First-principles data

With DFT-PBE, we obtain for SrI$_{2}$ [Pnma, no. 62] (under uniaxial strain of -1.5% in the [100] direction) a volume per atom of 45 Å3/atom. In experiments on unstrained SrI2 (Pnma), the volume is 42.38 Å³/atom (diffraction).
With PBE+D3(BJ), we obtain for GaB$_{5}$N$_{4}$P$_{2}$ [Amm2, no. 38] an average electron effective mass of 0.26 m0.
With r2SCAN+rVV10, we obtain for alpha-PbO [P4/nmm, no. 129] ((001) biaxial strain, ε = +2.25%) a strain energy E$_{s}$ of 6.786 meV per atom and a mean in-plane normal stress in the tension-positive convention of 2.433 GPa.
With GFN1-xTB (tight binding), we obtain for Ag3AuCl4 [I4/mmm] (remark: doubtful: it relaxed to a cell whose proportions differ from the given one's by over 8%; without LO-TO splitting) a highest Γ-point phonon frequency of 184 cm⁻¹.
With PBE+D3(BJ), we obtain for Mo4Se3Te5 [Pm] (+1% biaxial strain in the (001) plane) a volume per atom of 23 Å3/atom.
With DFT (LDA), we obtain for ordered ScGa$_{0.5}$Al$_{0.5}$O$_{3}$ [P$\bar{6}$m2, no. 187] (at 16 gigapascals) an a-axis lattice constant of 3.165 Å, a c-axis lattice parameter of 11.23 Å, a density of 4.814 g/cc and an average distance from each atom to its closest neighbor of 1.880 Å.
Calculations on Ta2PAsS6 [Cm] with PBE+D3(BJ) yield a ΔE$_{f}$ of -0.5 eV/atom.
With PBE+D3(BJ), we obtain for MoReS3Te [P3m1] (at 1 GPa) a net magnetic moment μ of 0.1 Bohr magnetons per atom.
Calculations on CsRbHfF6 [P3m1] (+3% uniaxial strain along [11-20], other dimensions held) with DFT-PBE yield an average distance from each atom to its closest neighbor of 2.255 Å, a shortest F nearest-neighbour distance of 2.017 Å and a largest F–ligand distance in the first coordination shell of 2.025 Å.
With PBE+D3(BJ), we obtain for Fe4S3Te [P4mm] (+3% biaxial strain in the (001) plane) (remark: doubtful) an a-axis lattice constant of 3.723 Å, a c-axis lattice parameter of 9.844 Å, a density of 5.441 g/cc, an average distance from each atom to its closest neighbor of 2.204 Å, a shortest Te nearest-neighbour distance of 2.476 Å and a largest Te–ligand distance in the first coordination shell of 2.476 Å.
Calculations on LiO4I [I41/a] with DFT-PBEsol (remark: doubtful) yield a hole conductivity effective mass (directional harmonic mean) of 3.364 m0.
Calculations on ordered ScIn$_{0.5}$Ga$_{0.5}$O$_{3}$ [P$\bar{6}$m2, no. 187] with SevenNet-0 (machine-learned potential) yield a C$_{44}$ of 72.26 GPa.
With DFT-PBE, we obtain for AgCu$_{11}$Al$_{4}$ [P$\bar{4}$m2, no. 115] (under biaxial strain of +1.5% in the (001) plane, other dimensions fixed) an average distance from each atom to its closest neighbor of 2.640 Å, a shortest Cu nearest-neighbour distance of 2.634 Å and a largest Cu–ligand distance in the first coordination shell of 2.779 Å.
With WC, we obtain for HfVTe$_{4}$ [P2/m, no. 10] a net magnetic moment μ of 0.2 Bohr magnetons per atom.
Calculations on Fe$_{2}$PtNi [Cmmm, no. 65] (under uniaxial strain of -2% in the [001] direction) with DFT (LDA) yield a net magnetic moment μ of 1.6 Bohr magnetons per atom.
With DFT (LDA), we obtain for perovskite cesium cadmium fluoride (biaxial ε∥ = +2%, (111) plane) an average electron effective mass of 0.38 m0.
Calculations on molybdenum rhenium sulfide (Mo3ReS8) [Pmm2] (ε_[100] = +3%, uniaxial) with PBE+D3(BJ) yield a computed energy band gap of 0.0 eV.
With DFT-PBEsol, we obtain for CsW$_{2}$N$_{6}$ [Fd$\bar{3}$m, no. 227] a volume per atom of 17 Å3/atom.
Calculations on ordered Hf$_{0.25}$Zr$_{0.25}$Ti$_{0.5}$O$_{2}$ [C222, no. 21] (under uniaxial strain of +1.6% in the [001] direction) with DFT-PBE (remark: doubtful) yield an average electron effective mass of 0.74 m0.
Calculations on In$_{2}$Ga$_{3}$AlSb$_{6}$ [Cm, no. 8] (+1.2% shear deformation between [010] and [100]) with DFT-r2SCAN yield a strain energy E$_{s}$ of 0.456 meV per atom and a τ of 0.372 GPa.
With DFT-r2SCAN, we obtain for Ca$_{2}$RuNbO$_{6}$ [P4/mmm, no. 123] (at 1.5 gigapascals) (remark: doubtful) a volume per atom of 12 Å3/atom.
Calculations on Pt3Cd3Sn2 [Pm] (+3% uniaxial strain along [001], other dimensions held) with DFT-PBEsol yield a N(E) within ~0.2 eV of E$_{F}$ of 0.342 states/eV per atom, a strain energy E$_{s}$ of 4.157 meV per atom and an axial stress under uniaxial loading (tensile positive) of 2.613 GPa.
With DFT-PBEsol, we obtain for Zr$_{2}$Ge$_{2}$TeO [P4mm, no. 99] (remark: doubtful) a N(E) within ~0.2 eV of E$_{F}$ of 0.170 states/eV per atom.
Calculations on L10 NiCu [P4/mmm] (-1.6% biaxial strain in the (001) plane) with DFT (LDA) yield a lowest optical phonon frequency at Γ (imaginary shown as negative) of 192.4 cm⁻¹.
With DFT-PBE, we obtain for ordered W$_{0.25}$Mo$_{0.75}$O$_{3}$ [Pm, no. 6] an average electron effective mass of 0.87 m0.
With DFT-PBEsol, we obtain for Ge5STe4 [I4/mmm] a volume per atom of 25 Å3/atom.
Calculations on InGaAlSb$_{3}$ [Imm2, no. 44] with PET-MAD-S 1.6 (machine-learned potential) yield a volume per atom of 31 Å3/atom.
With DFT-PBE, we obtain for ordered Ga$_{0.5}$Al$_{0.5}$As$_{0.5}$Sb$_{0.5}$ [P3m1, no. 156] a volume per atom of 27 Å3/atom.
Calculations on RhCo$_{3}$ [P$\bar{6}$m2, no. 187] (under uniaxial strain of +1.2% in the [0001] direction) with PET-OMat-S (machine-learned potential) yield a strain energy E$_{s}$ of 1.639 meV per atom and an axial stress under uniaxial loading (tensile positive) of 3.701 GPa.
Calculations on ordered NiGe$_{0.5}$Si$_{0.5}$ [P4/mmm, no. 123] with DFT-PBE yield a N(E) within ~0.2 eV of E$_{F}$ of 0.567 states/eV per atom and a mean Fermi speed of 4.871 10⁵ m/s.
With DFT-PBEsol, we obtain for ScInO$_{3}$ [R3c, no. 161] (at 12 gigapascals) a hole conductivity effective mass (directional harmonic mean) of 1.873 m0.
Calculations on Ga5AlNAs5 [Pm] with DFT-PBE yield a density of 4.994 g/cc, an average distance from each atom to its closest neighbor of 2.311 Å, an a-axis lattice constant of 6.795 Å, a b-axis length of 3.904 Å, a c-axis lattice parameter of 9.580 Å and a conventional unit-cell parameter β of 90.49 °.